{"formula": "Rb2Ge2SbBi", "sg": "#8", "xc": "DFT (PBEsol)", "lattice constant a [Å]": 7.284, "lattice constant b [Å]": 4.231, "lattice constant c [Å]": 13.34, "density [g/cm³]": 5.228, "mean distance to the nearest neighbour [Å]": 3.026, "mean distance from Ge to its 3 nearest neighbours [Å]": 2.776}
{"formula": "PtSn2S3Se3", "sg": "#156", "case": "under uniaxial strain of -1.2% in the [0001] direction", "xc": "r2SCAN+D3(BJ)", "lattice constant a [Å]": 3.706, "lattice constant c [Å]": 17.23, "density [g/cm³]": 6.201, "mean distance to the nearest neighbour [Å]": 2.562, "shortest distance from S to its first shell of neighbours [Å]": 2.436, "longest distance from S to its first shell of neighbours [Å]": 2.585}
{"formula": "Ba2SiSe4", "sg": "#11", "xc": "r2SCAN meta-GGA", "lattice constant a [Å]": 6.973, "lattice constant b [Å]": 7.089, "lattice constant c [Å]": 9.233, "density [g/cm³]": 4.757, "mean distance to the nearest neighbour [Å]": 2.557, "β of the conventional cell [°]": 108.9, "measured": "a = 9.18, b = 7.03, c = 6.87 Å (on the paper's own axes), density 4.9 g/cm³ (monoclinic, calculated from X-ray cell)"}
{"formula": "V2Ta3", "sg": "#69", "xc": "DFT (PBEsol)", "lattice constant a [Å]": 4.461, "lattice constant b [Å]": 4.463, "lattice constant c [Å]": 15.89, "density [g/cm³]": 13.53, "mean distance to the nearest neighbour [Å]": 2.708, "mean distance from Ta to its 8 nearest neighbours [Å]": 2.757}